DFT results

LDA+U run on CaZnOS (calcium zinc oxysulfide) [P63mc] finished: calculated smallest direct gap = 2.741 eV; vs measured: band gap 3.7 eV (hexagonal)
r2SCAN-L run on ε-dititanium nitride [P42/mnm], -2% equibiaxial strain in (110) finished: mean atomic volume = 12.0 Å³ per atom; vs measured: unstrained Ti2N (P42/mnm): volume 12.37 Å³/atom (diffraction)
r²SCAN run on BaSiSnZn2 [I4mm] finished: out-of-plane (c-axis) ρλ product = 42.87 10⁻¹⁶ Ω m²
HSE06 run on Mg2NSc6 [Fm-3m] finished: E_f = -0.48 eV atom⁻¹
LDA run on AgTi2 [I4/mmm], [100] axis strained by +2%, remaining dimensions unchanged finished: lowest Γ-point phonon frequency excluding acoustic modes (imaginary reported as negative) = 128.2 cm⁻¹
PET-OMat-S (machine-learned potential) run on Ba4GeSiTe8 [Pm] finished: mean atomic volume = 39.3 Å³ per atom
PBEsol run on Y3Al2InN6 [C2/m] (remark: without LO-TO splitting) finished: highest phonon wavenumber at q = 0 (without LO–TO splitting) = 673 cm⁻¹
PET-OMat-S (machine-learned potential) run on HgS2SeTeZn3 [Pmm2] finished: K0 = 52 GPa
r2SCAN+SOC run on AgCuPt [I4mm] finished: electronic density of states near the Fermi level (within about 0.2 eV) = 0.420 states/eV per atom
r2SCANh run on BiI6Rh [C2], -1.5% axial strain in the [100] direction finished: calculated smallest direct gap = 2.037 eV
HSE06+BSE run on Li2TeO3 (lithium tellurite) [P321] finished: lowest direct exciton binding energy = 1.132 eV, photon energy of the first optically allowed exciton resonance = 3.289 eV, 589 nm refractive index with excitonic contributions included = 2.084
r²SCAN run on Ag3AsSe4 [P-43m] finished: electronic density of states near the Fermi level (within about 0.2 eV) = 0.389 states/eV per atom
LDA run on AsClSe [P21/m] finished: lowest Γ-point phonon frequency excluding acoustic modes (imaginary reported as negative) = 69.19 cm⁻¹
PBEsol run on Mg2Pb2S5Sn [R3m], under 4 GPa finished: mean atomic volume = 20.9 Å³ per atom
HSE06 run on C2CuK [P42/mmc] finished: calculated band gap Eg = 3.26 eV
PET-OMat-S (machine-learned potential) run on PPt5Zn [P4/mmm] finished: mean atomic volume = 15.3 Å³ per atom
r²SCAN run on Be2SSe [I-42d], at 5 GPa finished: lattice parameter a = 4.934 angstrom, lattice constant c = 9.863 angstrom, density = 3.570 g/cm3, average nearest-neighbor distance = 2.111 angstrom, shortest Se–X distance (X in the first shell) = 2.190 angstrom, d_max from Se to its first coordination shell = 2.190 angstrom
LDA run on Cu2I4Zn [P-42m] finished: E_f = -0.61 eV atom⁻¹
HSE06 run on Ca2GeS3 [P-3m1], with the lattice vectors of Ca2SnS3 finished: calculated smallest direct gap = 2.608 eV
evGW0@PBEsol run on S2Sc2Te [Immm], +4.5% equibiaxial strain in (100) finished: calculated band gap Eg = 1.98 eV
HSE06 run on LaMgNO [Pmc21] finished: CBM effective mass = 0.36 m_0
PBEsol run on ScInAl2N4 [P2/m], +1% biaxial strain in the (001) plane finished: mean atomic volume = 10.2 Å³ per atom
r2SCAN+D3(BJ)-ATM run on FrRb2TaO4 [I-42m], +1% biaxial strain in the (001) plane finished: lowest Γ-point phonon frequency excluding acoustic modes (imaginary reported as negative) = 20.64 cm⁻¹, orientationally averaged electronic relative permittivity εr,∞ = 2.725, static refractive index n(0) averaged over directions = 1.651, refractive index difference ne − no = 0.002
r²SCAN run on Ag2InZn [Cmmm] (remark: without LO-TO splitting) finished: highest phonon wavenumber at q = 0 (without LO–TO splitting) = 170 cm⁻¹
r2SCAN+D3(BJ)-ATM run on Sc6CuAuIn4 [I4/mmm], +1.5% biaxial strain in the (001) plane finished: mean atomic volume = 20.9 Å³ per atom
SCAN run on Cu2IrTa [I4/mmm] finished: E_f = -0.23 eV atom⁻¹
GW (G₀W₀@r2SCAN) run on LiScO2 (lithium scandate) [I41/amd], with the lattice vectors of LiAlO2 finished: calculated band gap Eg = 5.61 eV
r²SCAN run on LiVO3 (lithium metavanadate) [Cm] finished: E_f = -2.48 eV atom⁻¹
LDA run on Br2INa [R-3m] finished: reciprocal of the direction-averaged inverse hole effective mass = 1.149 m_0, c11 = 15.63 GPa, c12 = 13.40 GPa, c13 = 19.59 GPa, c33 = 72.83 GPa
PBEsol run on Hf2C [P-3m1] finished: phonon contribution to the basal-plane electrical resistivity at room temperature = 18.52 uOhm cm, phonon-limited resistivity along the c axis at room temperature = 39.02 uOhm cm, electron-phonon coupling parameter = 0.288, electron mean free path at room temperature = 6.787 nm
r2SCAN+D3(BJ) run on O6SSb2 [C2/c] finished: E_f = -1.42 eV atom⁻¹
rVV10 run on Ge3S2Se4 [P-3m1] finished: lowest Γ-point phonon frequency excluding acoustic modes (imaginary reported as negative) = 19.63 cm⁻¹